First-principles data

HSE06 with spin-orbit coupling where it matters, averaged at 300 K, over all directions gives In3W4Se11 (P321) (carriers: holes) a mean hole mass in HSE06 of 0.62 mₑ.
hybrid DFT (HSE06) predicts that BAs (P-6m2, #187) has a computed least direct gap of 2.80 eV, a computed band gap with spin-orbit coupling of 0.98 eV, a density of 5.17 g/cm³ and an energy above competing phases of 110 meV/atom. As measured, BAs (F-43m) has a smallest direct gap of 4.12 eV (298 K, ellipsometry) and a density of 5.22 g/cm³. As measured, BAs (zincblende, F-43m) has a band gap of 1.82 eV.
DFT (r2SCAN) predicts that Nb₄Ag₃O₁₂ (R3, #146) has a volume of 13 Å³/atom.
DFT (r2SCAN) predicts that Nb₈PbCa₇F₄₈ (R3m, #160) (remark: the magnetic order is undecided) has a magnetic moment of 0.1 μB/atom.
RPBE predicts that the Ti₄Pt₂N₃(0001) surface (P-3m1, #164) (remark: on (0001), next to Pt) has a barrier to splitting gaseous H2O in RPBE of 1.52 eV and a transition-state energy for splitting H2O in RPBE of 1.52 eV.
DFT (r2SCAN) gives Ru₃Th₂La (P2/c, #13) a density of 11.14 g/cm³, a cohesive energy of 6.18 eV/atom and a states at Fermi level of 0.65 per eV per atom.
DFT (r2SCAN) gives Nb₃Sc₃F₂₀ (P1, #1) a magnetic moment of 0.0 μB/atom.
DFT (r2SCAN) predicts that Pd5Cu2Si (Pbam) has a formation energy of -0.4 eV/atom.
DFT (r2SCAN) predicts that In₂Sc₃B₄ (P-3m1, #164) has a density of 5.24 g/cm³, an energy above competing phases of 94 meV/atom, a cohesive energy of 5.29 eV/atom and a states at Fermi level of 0.54 per eV per atom.
DFT (r2SCAN) gives body-centered cubic Au a density of 18.56 g/cm³, an energy above competing phases of 22 meV/atom, a cohesive energy of 3.37 eV/atom and a states at Fermi level of 0.27 per eV per atom. Measurements on Au (Fm-3m) find a density of 19.3 g/cm³ (pure) and a cohesive energy of 368.2 kJ/mol (enthalpy of atomisation).
DFT (r2SCAN) predicts that GaMnNi₂ (I4/mmm, #139) has a bulk modulus of 166 GPa. Experimentally, GaMnNi2 (Fm-3m) has a bulk modulus of 133 GPa.
DFT (r2SCAN) predicts that Ta₄PdS₈ (P6₃/mmc, #194) has a shear modulus of 41 GPa and a Young's modulus of 105 GPa.
DFT (r2SCAN) gives Cd₂Mg₄Tl₂Te₇ (I-4m2, #119) a magnetic moment of 0.0 μB/atom.
DFT (r2SCAN) gives Ca9Pt2O9 (I4/mmm) a formation energy of -2.8 eV/atom.
hybrid DFT (HSE06) predicts that Be₁₆Zn₄Se₁₉ (I-4, #82) has a computed band gap of 3.2 eV.
hybrid DFT (HSE06) predicts that Al3VO6 (R3) has a computed band gap of 3.4 eV.
hybrid DFT (HSE06) predicts that InCd₂SbO₆ (R3, #146) has a computed band gap of 2.6 eV.
HSE06+D3 predicts that Al₃MgLuTe₃S₄ (P-3m1, #164) has a computed band gap of 2.6 eV.
r2SCAN+U+rVV10 predicts that WCu₂O₄ (I4₁/amd, #141) has a formation energy of -1.3 eV/atom.
r2SCAN+U gives Mn₃Si₂O₂₅P₆ (R-3, #148) a bulk modulus of 69 GPa.
DFT (r2SCAN) predicts that the BiZnTi₂(001) surface (P4/mmm, #123) has a work function of 4.5 eV.
DFT (r2SCAN) predicts that Ba2ZrNbO6 (P-6m2) has a formation energy of -3.2 eV/atom.
DFT (r2SCAN) gives Ni₁₆Ge₁₅Te (Pm, #6) a volume of 14 Å³/atom.
DFT (r2SCAN) predicts that SnRh₄Co₄Mn₄Sb₃ (P-43m, #215) has a bulk modulus of 174 GPa.